With DFT-LDA, we obtain for heazlewoodite (Ni₃S₂) a calculated band-gap energy of 0.00 eV. In the lab, it shows a band gap of 0 eV (a metal, no gap).

Calculations on a neutral technetium self-interstitial in KTcCl₃ (Cc, #9) (40-atom supercell, referenced to the pure elements) with HSE06 hybrid DFT (remark: doubtful: it includes the strain energy of another functional's geometry) yield a formation energy of 3.45 eV.

Calculations on Ga₄BP₄Sb(112̄0) surface (R3m, #160) (slab thickness = 3.8 Å) with DFT-LDA (remark: doubtful: it includes the strain energy of another functional's geometry) yield a γ_surf of 0.52 J m-2.

With HSE06 hybrid DFT, we obtain for Ti₃TaC₂ (P6₃/mmc, #194) a D(E) averaged from about 0.4 eV below to about 0.4 eV above EF of 0.457 states/eV per atom.